Simulation summary

compound, space group, case, method, remark, result, experiment
Ni6In5Sn, R32, +0.75% shear strain between [0001] and [1-100], PBEsol, -, electronic DOS in a window of about ±0.4 eV centered on the Fermi energy 0.545 states/eV per atom; energy difference ΔE with respect to the unstrained lattice 0.150 meV atom⁻¹; shearing stress (τ) 0.376 GPa, -
Zr4CoNi, "I422, no. 97", -, WC, -, electronic DOS in a window of about ±0.4 eV centered on the Fermi energy 1.216 states/eV per atom, -
Al7P6Sb, "R3m, no. 160", -, PBEsol, -, electronic DOS in a window of about ±0.4 eV centered on the Fermi energy 0.060 states/eV per atom, -
ordered Sc3Sn0.5Si0.5O, "Fm-3m, no. 225", -, WC, -, electronic DOS in a window of about ±0.4 eV centered on the Fermi energy 0.903 states/eV per atom; GH 43.65 GPa; polycrystalline Young's modulus (Hill) 116.0 GPa; maximum zone-centre phonon frequency ω_max of the modelled cell 496.5 cm-1; mixing enthalpy with respect to Pm-3m Sc3SnO and Pm-3m Sc3SiO 11.29 meV atom⁻¹; Voigt-Reuss-Hill Poisson ratio ν_VRH 0.329, -
ordered Ge0.8Sn0.2, "C2/m, no. 12", -, PBEsol, -, electronic DOS in a window of about ±0.4 eV centered on the Fermi energy 0.066 states/eV per atom, -
NbTa5C6, "P-3m1, no. 164", -, rSCAN, -, electronic DOS in a window of about ±0.4 eV centered on the Fermi energy 0.311 states/eV per atom, -
MgLaAgSi2, F222, -, PBEsol, -, electronic DOS in a window of about ±0.4 eV centered on the Fermi energy 0.395 states/eV per atom, -
Ge5C, "P-6m2, no. 187", -, r2SCAN-L, -, electronic DOS in a window of about ±0.4 eV centered on the Fermi energy 0.124 states/eV per atom, -
Ag2CuAl9, P-3m1, -, r2SCAN, doubtful, electronic DOS in a window of about ±0.4 eV centered on the Fermi energy 0.304 states/eV per atom, -
Li, Im-3m, -, PBEsol, -, electronic DOS in a window of about ±0.4 eV centered on the Fermi energy 0.486 states/eV per atom; polarization-averaged intraband plasma energy 6.710 eV; directionally averaged resistivity–mean free path product 9.442 10⁻¹⁶ Ω m², plasma energy 6.4 eV (Drude fit to optical data)
La6AsP3Se2, "C2, no. 5", -, r2SCAN+SOC, -, electronic DOS in a window of about ±0.4 eV centered on the Fermi energy 0.333 states/eV per atom; mixing enthalpy with respect to Immm La3As2Se and Immm La3P2Se 0.976 meV atom⁻¹, -
Sc6In3PN2, "C2/m, no. 12", -, WC, -, electronic DOS in a window of about ±0.4 eV centered on the Fermi energy 0.474 states/eV per atom, -
Ni2PdSn, "P4/mmm, no. 123", -, PBEsol, -, electronic DOS in a window of about ±0.4 eV centered on the Fermi energy 0.754 states/eV per atom; GH 78.63 GPa; polycrystalline Young's modulus (Hill) 206.6 GPa; maximum zone-centre phonon frequency ω_max of the modelled cell 259.7 cm-1; Voigt-Reuss-Hill Poisson ratio ν_VRH 0.314; longitudinal wave velocity of the polycrystalline aggregate 5.258 km/s, -
TaWV2S8, "Pmm2, no. 25", -, TM, -, electronic DOS in a window of about ±0.4 eV centered on the Fermi energy 0.432 states/eV per atom; spin polarisation near the Fermi level -7.85 %; largest on-site spin moment 1.072 Bohr magnetons, -
Y6InBiCO, F-43m, -, HSE12, -, electronic DOS in a window of about ±0.4 eV centered on the Fermi energy 0.479 states/eV per atom; GH 53.33 GPa; polycrystalline Young's modulus (Hill) 132.2 GPa; maximum zone-centre phonon frequency ω_max of the modelled cell 464.1 cm-1; mixing enthalpy with respect to Fm-3m Y6InBiO2 and Fm-3m Y6InBiC2 -27.89 meV atom⁻¹; Voigt-Reuss-Hill Poisson ratio ν_VRH 0.239, -
Sr8CoIrAu2, "I4/mmm, no. 139", -, r2SCAN, doubtful: the cell isn't fully relaxed, electronic DOS in a window of about ±0.4 eV centered on the Fermi energy 0.712 states/eV per atom; spin polarisation near the Fermi level -27.46 %; maximum zone-centre phonon frequency ω_max of the modelled cell 150.8 cm-1; largest on-site spin moment 1.764 Bohr magnetons; mixing enthalpy with respect to P4/mmm Sr4IrAu and P4/mmm Sr4CoAu 24.24 meV atom⁻¹, -